Simulation summary

Formula	Space group	System	Theory	Remark	Result	expt.
CoVB3	No. 63	-	r2SCAN+rVV10	-	volume per atom 8 Å³/atom	volume = 7.95 Å³/atom (diffraction)
Nb5Te2	I4/mmm	-	r2SCAN+rVV10	-	compression modulus 76 GPa	-
OsMn2Ge5	No. 118	-	DFT (r2SCAN)	-	volume per atom 15 Å³/atom	-
glaserite-type V2TmK3O8	-	-	r2SCAN+rVV10	-	formation energy per atom -2.9 eV per atom	-
Zn4Y8Ba5O21	No. 87	-	a search for hops corrected in HSE06 (with a learned potential, which alone relaxed some or all structures)	-	HSE06 migration barrier of interstitial Cu along the lowest-energy path 0.458 eV	-
Rb12O5F2	No. 12	-	hybrid DFT (HSE06)	-	theoretical band gap E_g 2.0 eV	-
TiZr2N	No. 71	Cl interstitial defect	DFT (r2SCAN)	-	binding energy for single-Cl insertion 0.67 eV; excess volume of the cell with one added Cl atom over the pristine cell 12.2 Å3; ΔM_tot of the cell on adding one Cl atom 0.00 μ_B	-
PdMnF6	No. 148	-	r2SCAN+rVV10	-	compression modulus 52 GPa	-
InCdAgSe3	No. 8	-	r2SCAN+rVV10	-	density 5.66 g/cm3; signed distance to the hull of all other phases (positive above) 13 meV per atom; cohesion energy 3.09 eV per atom	-
Bi4Au3La3(3 2 1) surface	No. 220	-	DFT (r2SCAN)	may be polar	surface energy γ 0.9 J/m^2	-
CdBaSe2	No. 62	-	r2SCAN+rVV10	-	volume per atom 30 Å³/atom	-
Rh48RuW23	No. 6	-	DFT (r2SCAN)	-	density 15.00 g/cm3; signed distance to the hull of all other phases (positive above) 11 meV per atom; cohesion energy 6.51 eV per atom; electronic density of states at the Fermi level N(E_F) 0.56 per eV per atom	-
Tl4OTe	No. 11	-	r2SCAN+rVV10	-	density 8.81 g/cm3; signed distance to the hull of all other phases (positive above) 69 meV per atom; cohesion energy 2.92 eV per atom	-
GaMg8Sb7F40	No. 1	-	DFT (r2SCAN)	-	formation energy per atom -3.0 eV per atom	-
Cu6ThSi2	No. 123	-	DFT (r2SCAN)	-	density 8.62 g/cm3; signed distance to the hull of all other phases (positive above) 37 meV per atom; cohesion energy 4.59 eV per atom; electronic density of states at the Fermi level N(E_F) 0.40 per eV per atom	-
Sn3Ba4O10	No. 64	-	a fit to the RPA's screening (on r2SCAN's bands)	-	range-separation parameter 1.36 Å⁻¹	-
BaEr2O4	Pnma	(001) surface	HSE06, as a correction to r2SCAN	about 1.8 eV less on a face of like energy; 4f levels left out	electron affinity χ calculated with HSE06 0.97 eV; HSE06 E_vac − E_VBM at the most stable surface 5.78 eV	-
VBiPbO5(3 1 0) surface	No. 12	-	DFT (r2SCAN)	-	surface energy γ 0.4 J/m^2	-
TiSn2O6	P42/mnm	-	hybrid DFT (HSE06)	-	theoretical lowest direct bandgap 3.56 eV; theoretical electronic band gap E_g with SOC included 3.56 eV	-
AuMg2(1 0 0) surface	No. 62	-	DFT (r2SCAN)	-	surface energy γ 0.9 J/m^2	-
Sc4Sb3Se	R-3m	-	DFT (r2SCAN)	-	volume per atom 24 Å³/atom	-
calcium metagermanate perovskite	No. 62	S interstitial defect	the study of a defect (r2SCAN, against HSE06's band edges)	-	defect formation energy at mid-gap under the most favorable growth conditions 5.75 eV; formation energy of the interstitial with the Fermi level at midgap, referenced to the pure element 5.46 eV	-
Bi2TeSe6	No. 12	-	r2SCAN+D4	-	volume per atom 28 Å³/atom	-
Pt4Ni3	No. 146	-	DFT (r2SCAN)	-	modulus of rigidity 70 GPa; modulus of elasticity in tension 189 GPa	-
InHg2AgSe4(2 0 -1) surface	No. 8	-	RPBE	relaxed again to a volume 11% larger than its try's	DFT-RPBE adsorption energy E_ads of H 0.64 eV	-
Ga8Mg16AsP7N32	No. 8	-	r2SCANh	-	volume per atom 11 Å³/atom	-
beta-wolfram	-	-	DFT (r2SCAN)	-	net magnetization 0.0 μB per atom	-
Al2CaAs2O7	No. 155	-	hybrid DFT (HSE06)	-	theoretical lowest direct bandgap 5.66 eV; theoretical electronic band gap E_g with SOC included 5.53 eV	-
BiInNb6(2 2 1) surface	No. 200	-	DFT (r2SCAN)	-	surface energy γ 1.9 J/m^2	-
Ag3In2P3O12(1 0 0) surface	No. 15	-	r2SCAN+rVV10	-	semi-local DFT electron affinity (EA) 4.54 eV; ionisation potential from a semi-local functional 6.29 eV	-
Y2PS	No. 166	-	r2SCAN+rVV10	-	density 4.57 g/cm3; signed distance to the hull of all other phases (positive above) -4 meV per atom; cohesion energy 6.00 eV per atom; electronic density of states at the Fermi level N(E_F) 0.31 per eV per atom	-
VAl7Y8O24	No. 2	-	DFT (r2SCAN)	-	volume per atom 10 Å³/atom	-